DFT results

rhombohedral WS2, two-dimensional structure, 3 layers by LDA (remark: doubtful) -> valence band maximum below the vacuum level 5.26 eV [measured: WS2 (R3m): ionisation energy = 5.74 eV (film, 1 layer)]
InAlO3 in P63/mmc by PBEsol -> volume 10.9 Å^3/atom
BN in Cmc21, neutral N vacancy, under +1% of biaxial strain in the (11-20) plane, 32-atom cell by PBE0@PBE -> theoretical largest energy gap near the Fermi level 3.409 eV, theoretical HOMO-LUMO gap 1.841 eV, net μ_spin per cell 1 μB, largest single-site spin moment (m_max) 0.147 μB [measured: undoped BN (hexagonal, P63/mmc): band gap = 6.4 eV (approximate)]
NaCrSe2 in R-3m by r2SCAN -> volume 20.7 Å^3/atom [measured: volume = 20.34 Å³/atom (4 K, diffraction)]
TaSnS3Se in Pm, two-dimensional structure, 1 layer by optB88-vdW -> cleavage energy Ecl 0.36 J/m^2
Pd2CoCuIn8 in P422 by LDA -> DOS within ~0.4 eV of EF 0.534 states/eV per atom
ZrTiNbN3 in Imm2, neutral vacant N site (site 1 of 3), 30-atom cell by r2SCAN -> DOS within ~0.4 eV of EF 0.401 states/eV per atom
Al4SiO8 in C2/m, N-for-O substitution (next to 4 Al), 6.25% N by PW91 -> net μ_spin per cell 1 μB, largest single-site spin moment (m_max) 0.454 μB
ordered Cd0.5Zn0.5S in R3m by HSE03 -> theoretical smallest valence-to-conduction band gap at the same k-point 2.173 eV
(001)-oriented C54 TiSi2 surface, 10.7 Å film by BLYP -> electron work function 3.36 eV [measured: TiSi2 (Fddd): work function = 4.1 eV]
TiGeN2O in Cm by MACE-MPA-0 (machine-learned potential) -> bulk modulus K 80 GPa
ordered In0.5Ga0.5N in P4/mmm by r2SCAN+D4 (remark: doubtful: it includes the strain energy of another functional's geometry) -> energy of mixing ΔE_mix (reference states: GaN and InN, both in space group Fm-3m) 137.0 meV atom⁻¹
Cd2AsCl in P3m1 by MACE-MPA-0+D3(BJ) (machine-learned potential) (remark: doubtful: it relaxed to a cell whose proportions differ from the given one's by over 8%) -> minimum optical phonon frequency ω_min at the Γ point (imaginary modes negative) 41.33 cm⁻¹
In2PSb in P3m1 by MACE-MPA-0 (machine-learned potential) -> VRH shear modulus G 19.59 GPa, VRH Young's modulus 51.97 GPa, elastic stiffness constant C11 74.99 GPa, elastic stiffness constant C12 41.28 GPa, elastic stiffness constant C13 30.24 GPa, elastic stiffness constant C33 95.79 GPa
rhombohedral perovskite KNbO3, Mg-for-K substitution, 1 in 7 by PBEsol -> a-axis lattice constant 5.625 Å, c lattice constant 6.937 Å, mean dopant-site bond length (CN = 12) 2.743 Å, change in average atomic volume -1.220 %
(110)-oriented NaC surface in I41/acd, 4.8 Å film by PBEsol -> electron affinity χ 0.83 eV
ordered InSe0.5S0.5 in P3m1, two-dimensional structure, 2 layers by PBE+D3(BJ) -> average nearest-neighbour interatomic distance 2.599 Å, out-of-plane distance between the outermost atoms 13.48 Å, average spacing between adjacent layers 8.203 Å
W2S3Se in Pmm2, Cr substituting for W (site 3 of 4), 1 in 8 by r2SCAN+D3(BJ) -> substitution energy E_sub 1.02 eV
(10-10)-oriented Cd3MgZn2O6 surface in P31m, 15.2 Å film by LDA -> electron affinity χ 5.01 eV
(101)-oriented HfWO4 surface in P4/mmm, 5.8 Å film by PBE -> DOS within ~0.2 eV of EF 0.680 states/eV per atom
MoSSe in Pnma, two-dimensional structure, 1 layer by r2SCAN+D3(BJ) -> electron affinity χ 4.12 eV
(110)-oriented α-Sn surface, 11.7 Å film, hydrogen-capped by PBEsol+D3(BJ) -> electron affinity χ 4.26 eV
(001)-oriented orthorhombic NiSi surface in Pnma, 11.0 Å film by LDA -> DOS within ~0.2 eV of EF 0.371 states/eV per atom
MgHgSeTe in R3m, P-for-Se substitution, 1 in 7 by r2SCAN -> substitution energy E_sub 1.99 eV
MnPd2 in Pnma, Co-for-Mn substitution, 1 in 8 by PBEsol -> DOS within ~0.4 eV of EF 0.721 states/eV per atom, spin polarization near the Fermi level 23.08 %, net μ_spin per cell 2.228 μB, largest single-site spin moment (m_max) 3.748 μB
Cd3HgTe3S in Cm by HSE06 (remark: doubtful: it includes the strain energy of another functional's geometry) -> energy of mixing ΔE_mix (reference states: Cd3HgTe4 and Cd3HgS4, both in space group Cm) 32.07 meV atom⁻¹
CuAl2O4 spinel by optB86b-vdW (remark: doubtful) -> DOS within ~0.4 eV of EF 0.452 states/eV per atom, spin polarization near the Fermi level -75.65 %
WMo in Cmmm, (010) surface, 6.7 Å film by RPBE -> electron work function 4.59 eV
Li4Mg4As3P in P-43m by MS2 (remark: doubtful: it includes the strain energy of another functional's geometry) -> energy of mixing ΔE_mix (reference states: LiMgP and LiMgAs, both in space group F-43m) 2.833 meV atom⁻¹
ZrTaC2 in P4/mmm, neutral Ta antisite on the Zr site, 32-atom cell, from the pure elements by LAK (remark: doubtful: it includes the strain energy of another functional's geometry) -> formation energy 0.29 eV
(001)-oriented marcasite FeTe2 surface in Pnnm, 9.7 Å film by SevenNet-l3i5 (machine-learned potential) -> surface energy 0.63 J/m^2
ordered Ga0.25Al0.75N in P3m1, neutral vacant Al site (site 2 of 3), 32-atom cell, from the pure elements by PBE+D3(BJ) (remark: doubtful: it includes the strain energy of another functional's geometry) -> formation energy 9.65 eV